First-principles data

1. Ti2ZrHfO8 (Pm, #6): DFT (PBE) CBM effective mass 1.63 m_e
2. Si2GeSn (P-4m2), -3% uniaxial strain along [001]: DFT (r2SCAN) (remark: without LO-TO splitting) highest phonon wavenumber at q = 0 (without LO–TO splitting) 384 cm^-1
3. TiSiO4 (I-4): DFT (PBE) V/N 21 Å³/atom
4. WNbS3Te (P3m1, #156), -0.8% biaxial strain in the (0001) plane: PBE+D3(BJ) cell length a 3.285 angstrom, unit-cell edge length c 12.29 angstrom, theoretical density 7.239 g/cm³, mean distance to the closest neighbouring atom 2.484 angstrom, shortest center-to-vertex distance in the Te coordination polyhedron 2.719 angstrom, first-shell Te bond distance (max.) 2.719 angstrom
5. ScIn3O6 (R3, #146), -2.25% biaxial strain in the (0001) plane: DFT (PBE) theoretical electronic band gap 2.3 eV
6. ilmenite-type NbLiO3 (R-3, #148), -2.4% biaxial strain in the (0001) plane: PET-OMat-S (machine-learned potential) strain energy E_s 12.04 meV/atom, mean in-plane stress (negative in compression) -7.184 GPa
7. Ni7V6Si16 (Fm-3m, #225): DFT (PBE) cell length a 11.29 angstrom
8. BiTl (Pm-3m, #221): PET-OMAD-S (machine-learned potential) V/N 29 Å³/atom
9. cubic perovskite SnPbO3: hybrid DFT (HSE06) theoretical minimum direct band gap 4.465 eV [lab value: SnPbO3 (Fd-3m): band gap = 2.8 eV (powder, UV-vis diffuse reflectance)]
10. NaSnP (P63mc): RPBE V/N 28 Å³/atom
11. Zn3CdS4 (P-43m, #215): rev-vdW-DF2 CBM effective mass 0.14 m_e
12. Cs2Ge2Br3I3 (Cm, #8): DFT (PBEsol) shortest center-to-vertex distance in the I coordination polyhedron 2.802 angstrom, first-shell I bond distance (max.) 2.890 angstrom